DFT results

CuIn3P2S2 (P-4m2), (001) surface, ending in half a plane of Cu over S, from the bulk band edges by r2SCAN -> ionization energy 5.16 eV
antifluorite magnesium silicide, (110) surface plane, Mg2Si-terminated, with Mg2Si beneath, from the bulk band edges by HSE06 -> electron affinity χ 3.56 eV
rhombohedral Al2(CN2)3 (R-3c, no. 167), V_Al center, in equilibrium with the phases into which the crystal would decompose by r2SCAN with HSE06 band edges -> defect formation energy at the valence band maximum (q = +1) 5.86 eV, defect formation energy at the valence band maximum (q = -2) 8.70 eV, defect formation energy at the valence band maximum (q = -3) 11.26 eV
Cu2CdSi0.375Ge0.625S4 (Pmn2_1, no. 31), disordered solid solution by r2SCAN -> cell volume per atom 19.5 Å³ per atom
Ba3Al2N4 (Pnna), (011) surface, ending in half a plane of N over half a plane of Al, half a plane of N and Ba by r2SCAN -> surface energy 0.97 J m⁻²
orthorhombic nickel titanium vanadium sulfide NiTiVS4 (Imma, no. 74), (110) surface plane, Ni-terminated, with TiVS4 beneath by r2SCAN -> WF 5.16 eV
monoclinic IrSiS (P2_1/c, no. 14) by r2SCAN with HSE06 band edges -> p-type pinning level above the valence band edge 0.22 eV, n-type doping limit (E_CBM − EF) -0.42 eV
ZnSnP2 (P-4m2), (001) surface, ending in half a plane of Zn over P, from the bulk band edges by HSE06 -> ionization energy 5.04 eV [experiment: ZnSnP2 (I-42d): ionisation energy = 5.2 eV]